With r2SCAN0, we obtain for hexagonal Sc5Pb3 (space group P6_3/mcm) a net magnetization of 0.00 μ_B/atom. With HSE06+D3, we obtain for L12 HfRh3 a net magnetization of 0.00 μ_B/atom. Calculations on trigonal MnBr2 (space group P-3m1) with revTPSS (remark: it relaxed far from the starting structure; in its own antiferromagnetic order) yield a net magnetization of 0.00 μ_B/atom. Calculations on α-MnMoO4 (space group C2/m) with r2SCAN+D4 (remark: in its own antiferromagnetic order) yield a net magnetization of 0.00 μ_B/atom. Calculations on NbFeSb half-Heusler with RPBE yield a net magnetization of 0.00 μ_B/atom. With revPBE, we obtain for CdCl2-type FeCl2 (remark: it relaxed far from the starting structure) a net magnetization of 1.33 μ_B/atom. In experiments on it, the saturation moment per atom is 1.467 μB (single crystal, in a saturating field, 4.2 K, saturation magnetisation above the metamagnetic transition). With RPBE, we obtain for CaTi2O4-type MgCr2O4 (remark: in its own antiferromagnetic order) a net magnetization of 0.00 μ_B/atom. With SCAN, we obtain for CsCl-type HfRh a net magnetization of 0.00 μ_B/atom. Calculations on Heusler Rh2MnGe (space group Fm-3m) with r2SCAN+D4 yield a net magnetization of 1.25 μ_B/atom. When it is measured, the saturation moment per atom is 1.07 μB (L2_1). Calculations on zinc-blende CuF with OFR2 yield a net magnetization of 0.04 μ_B/atom. Calculations on TiNiSb (space group F-43m) with LDA yield a net magnetization of 0.00 μ_B/atom. Calculations on inverse spinel NiFe2O4 (space group Imma) with r2SCAN+U yield a net magnetization of 0.29 μ_B/atom. As measured, NiFe2O4 (spinel, Fd-3m) has a saturation moment per atom of 0.314 μB. With PBE, we obtain for rhombohedral Ce15B8N25 (space group R-3c) a net magnetization of 0.07 μ_B/atom. With PBE0, we obtain for TmFeO3 (space group Pnma) (remark: in its own antiferromagnetic order; 4f moments left out) a net magnetization of 0.00 μ_B/atom. With r2SCAN+D4, we obtain for B20 MnSi (space group P2_13) a net magnetization of 1.01 μ_B/atom. Measurements on MnSi (P213) find a saturation moment per atom of 0.2 μB (B20, spontaneous moment per Mn; helimagnetic in zero field). Calculations on hexagonal Fe2BP3O12 (space group P6_3/m) with B3LYP (remark: in its own antiferromagnetic order) yield a net magnetization of 0.00 μ_B/atom.